Simulation summary

We ran PET-OMAD-S (machine-learned potential) on Y3PSb2 in #12 and found that its volume is 26.2 Å^3/atom. We ran hybrid DFT (HSE06) on In3GaAs4 in Pm-3m and found that its volume is 22.0 Å^3/atom. When Ca3PdIn3Ge2 in #189 is calculated with PET-OMat-S (machine-learned potential), the volume is 23.8 Å^3/atom. We ran DFT (r2SCAN) on silver aluminium diselenide in #156 and found that its volume is 21.4 Å^3/atom. In experiments on AgAlSe2 (I-42d), the volume is 23.83 Å³/atom (diffraction). We ran DFT-PBEsol on CdAuSn in #216 and found that its volume is 23.0 Å^3/atom. When Sr5Se4Te in I4/m is calculated with hybrid DFT (HSE06), the volume is 32.2 Å^3/atom. We ran DFT-PBEsol on La2AsSe in #123 and found that its volume is 27.8 Å^3/atom. We ran SevenNet-l3i5 (machine-learned potential) on Co2PdNi4 in #160 and found that its volume is 11.5 Å^3/atom.